First-principles data

compound; symmetry; system; expt.; functional; remark; result
ClH2MgRb; P4/mmm; -; -; PBEsol+D3(BJ)-ATM; -; maximum phonon frequency at Γ (simulation cell) 1044 cm-1
CsO2Sb; C2/c; -; -; PBEsol; -; calculated min. direct gap 2.373 eV
MgRh2Y2; Immm; at 3 GPa; -; HSE06; -; V/N 20.1 Å³ per atom
Ta4WC2N3; P3m1; -; -; mBEEF; -; formation energy from the elements -0.72 eV atom⁻¹
RuSe2 (ruthenium diselenide); C2/m; -; RuSe2 (Pa-3): volume 17.42 Å³/atom (diffraction); optB88-vdW; -; V/N 21.4 Å³ per atom
trigonal silver dicyanamide; P3_121; -; -; HSE06; -; calculated min. direct gap 4.697 eV
Na3Hg2In3Te8; P-4; -; -; r2SCAN; -; V/N 37.6 Å³ per atom
Ag2S2SnTe; Imm2; -; -; revPBE0; -; calculated min. direct gap 1.625 eV
AlAs3Ga4P2; R3m; +3% biaxial strain in the (0001) plane; -; GFN1-xTB (tight binding); without LO-TO splitting; ω_max(Γ) 345 cm-1
Li2TlAsS4; I-42m; -; -; optB86b-vdW; -; calculated min. direct gap 1.638 eV
hcp Cd; P63/mmc; -; volume 21.59 Å³/atom (diffraction); optB86b-vdW; -; V/N 21.8 Å³ per atom
BaGaSr; F-43m; -; -; HSE06; without LO-TO splitting; ω_max(Γ) 101 cm-1
In6WO12; R-3; -1.5% biaxial strain in the (0001) plane; -; r2SCAN; -; "lowest optical phonon frequency at Γ (imaginary shown as negative) 97.31 cm-1; ⟨ε_∞⟩ 4.790; long-wavelength index of refraction (isotropic average) 2.189; birefringence Δn (n_e − n_o) -0.065"
AlLaSSe; Pm; -0.8% biaxial strain in the (001) plane; -; HSE06; -; V/N 23.4 Å³ per atom
Sc2HfN2; R-3m; -; -; BEEF-vdW; -; density of states within about 0.2 eV of the Fermi energy 0.556 states/eV per atom
NiPd; R-3m; -; -; PBEsol; -; net spin moment 0.55 Bohr magnetons per atom
Cs2H4Mg; I4/mmm; -; -; DD-RSH-CAM; -; calculated min. direct gap 5.493 eV
HfN6Nb3V2; P3m1; -; -; r2SCAN; -; formation energy from the elements -1.30 eV atom⁻¹
Be4Mg2S3Se3; P3m1; -; -; r2SCAN; -; V/N 18.5 Å³ per atom
AsCdFMgO4; C2/c; -; -; MGGAC; -; calculated band gap E_g 3.70 eV
NbS8SnWZr; P-1; -; -; PBEsol; -; Debye temperature from elastic constants 284.7 K
PdPtSi; F-43m; -; -; r2SCAN; -; formation energy from the elements -0.72 eV atom⁻¹
LiSc2BiO6; R3; -; -; RPA@r2SCAN; -; formation energy from the elements -2.55 eV atom⁻¹
AuNiSrZn; R3m; -; -; r2SCAN; -; formation energy from the elements -0.38 eV atom⁻¹
CoRhTa; C2/m; -; -; rev-vdW-DF2; -; calculated band gap E_g 0.00 eV
ordered Hg0.8Zn0.2S; I-4m2; +1% uniaxial strain along [100], other dimensions held; -; PBEsol; -; "E_strained − E_unstrained 0.684 meV atom⁻¹; applied uniaxial stress (σ > 0 for tension) 0.912 GPa"
Cd3Zn3SeTe5; P3m1; at 0.5 GPa; -; LDA; doubtful: the gap is so narrow that the bands may be crossed or inverted; calculated band gap E_g 0.13 eV
Al6As3P2Sb; P-4m2; -; -; PET-OMAD-S+D3(BJ) (machine-learned potential); -; formation energy from the elements -0.33 eV atom⁻¹
GeLa3; Pm-3m; -; -; PBEsol; -; "direction-averaged Drude plasma frequency 4.756 eV; directionally averaged resistivity–mean free path product 9.547 10⁻¹⁶ Ω m²; ν (Hill average) 0.270; longitudinal sound velocity v_l (polycrystalline) 3.473 km/s; polycrystalline shear wave velocity 1.949 km/s; Debye temperature from elastic constants 213.6 K"
Ba3Se2Te; P-3m1; -; -; WC; -; hole effective mass (harmonic mean over directions) 0.500 m0
Ruddlesden–Popper Cd2Cl7Cs3; -; -; -; vdW-DF-C09; -; formation energy from the elements -2.05 eV atom⁻¹
L12 CrPd3; -; +6.75% shear strain between [110] and [001]; -; PBEsol; not the ground state; lowest optical phonon frequency at Γ (imaginary shown as negative) 134.3 cm-1